Computed values

LaCuO3 (R-3c) / DFT-PBEsol / volume 11.3 Å³/atom; vs experiment: volume 11.54 Å³/atom (diffraction)